Computed values

PBE predicts that rhombohedral ZrSiC2 (11-20) in No. 160 (thickness t = 9.9 Å) has a calculated minimum vertical band gap of 0.879 eV.

LDA predicts that a two-dimensional structure of rhombohedral Hf2ZrS6 in No. 148 (1L nanosheet) has a calculated minimum vertical band gap of 1.576 eV.

rev-vdW-DF2 predicts that a two-dimensional structure of α-germanium monosulfide (1L nanosheet) has a calculated minimum vertical band gap of 1.659 eV. In the lab, bulk GeS (Pnma) shows a smallest direct gap of 1.6 eV (single crystal, room-temperature absorption).

LDA gives rhombohedral Ga2AsBi (11-20) in No. 160 (thickness t = 8.4 Å) a calculated minimum vertical band gap of 0.619 eV.

HSE06@PBE gives α-germanium selenide a calculated minimum vertical band gap of 1.417 eV. Experimentally, it has a smallest direct gap of 1.21 eV (orthorhombic layered, 300 K, photoreflectance).

HSE06@PBE gives orthorhombic calcium fluoride in No. 26 a calculated minimum vertical band gap of 9.103 eV. In the lab, CaF2 (fluorite, Fm-3m) shows a smallest direct gap of 11.7 eV (single crystal, Γ15-Γ1 interband transition, above exciton peak, reflection spectra).

HSE06 gives rhombohedral MgS2 in No. 166 a calculated minimum vertical band gap of 2.178 eV.

HSE06@PBE gives monoclinic ordered Sn0.5Ge0.5Sb2Te4 in No. 12 (remark: doubtful: the step to a band edge, which was taken from another method's bands, may not hold here) a calculated minimum vertical band gap of 0.286 eV.

vdW-DF-C09 predicts that Mg2SnSiN4 in I-4 has a calculated minimum vertical band gap of 2.568 eV.

HSE06@PBE predicts that orthorhombic ordered MoSe1.5Te0.5 in No. 26 has a calculated minimum vertical band gap of 1.334 eV. In the lab, MoSe1.5Te0.5 (alloy, P63/mmc) shows an optical gap of 1.42 eV (1 layer, photoluminescence peak).

SCAN predicts that silicon (111) (slab thickness 9.4 Å, H-passivated) has a calculated minimum vertical band gap of 2.187 eV. Experiment gives bulk Si (diamond, Fd-3m) a smallest direct gap of 3.4 eV (approximate).

HSE06@PBE gives orthorhombic Ga3P2As (010) in No. 44 (thickness t = 17.5 Å) a calculated minimum vertical band gap of 2.200 eV.

PBE0@PBE gives tetragonal ordered Mg0.5Zn0.5O (110) in No. 123 (thickness t = 6.4 Å) a calculated minimum vertical band gap of 4.713 eV. Experimentally, Mg0.5Zn0.5O (alloy, P63mc) has a band gap of 4.5 eV (film).

PBE predicts that monoclinic CdSbS2Br (010) in No. 12 (thickness t = 7.8 Å) has a calculated minimum vertical band gap of 1.864 eV.

LDA gives zinc telluride a calculated minimum vertical band gap of 1.287 eV. As measured, ZnTe (F-43m) has a band gap of 2.25 eV (zinc blende).

PBEsol predicts that monoclinic Al5InN6 (010) in No. 12 (thickness t = 13.3 Å) has a calculated minimum vertical band gap of 0.388 eV.

PBE predicts that cubic tin dioxide (001) in No. 205 (thickness t = 10.3 Å) has a calculated minimum vertical band gap of 0.544 eV. Experimentally, SnO2 (P42/mnm) has a band gap of 3.5 eV (n-type electrode).

PBEsol predicts that the (11-20) surface of CuPt-ordered InGaAs2 in R3m (12.5 Å film) has a calculated minimum vertical band gap of 0.726 eV. As measured, Ga0.5In0.5As (alloy, F-43m) has a band gap of 0.72 eV (polycrystal, 300 K, direct, n = 5e16 to 2.5e18 cm-3, photoconductivity).

HSEsol gives orthorhombic Ga3PAsSb (100) in No. 44 (thickness t = 10.1 Å) a calculated minimum vertical band gap of 1.324 eV.

PBE+D4 gives trigonal ordered GaTe0.5Se0.5 in No. 156 a calculated minimum vertical band gap of 0.308 eV. Experimentally, GaTe0.5Se0.5 (alloy, monoclinic, C2/m) has a band gap of 1.8 eV (nanostructure, photoluminescence).

PBE+D3(BJ) predicts that Ruddlesden-Popper barium orthoplumbate (001) in No. 139 (thickness t = 13.3 Å) has a calculated minimum vertical band gap of 1.694 eV.

PBE predicts that orthorhombic GeSc2Se2Te2 (100) in No. 44 (thickness t = 8.3 Å) has a calculated minimum vertical band gap of 0.499 eV.

PBEsol gives cubic silver oxide (111) (thickness t = 8.2 Å) a calculated minimum vertical band gap of 0.597 eV. As measured, bulk Ag2O (Pn-3m) has a band gap of 1.2 eV.

HSE06+D3(BJ) gives a two-dimensional structure of monoclinic BiSb3Te6 in No. 6 (1L nanosheet) a calculated minimum vertical band gap of 1.257 eV. Measurements on bulk BiSb3Te6 (alloy, R-3m) find a band gap of 0.17 eV (FTIR absorption edge).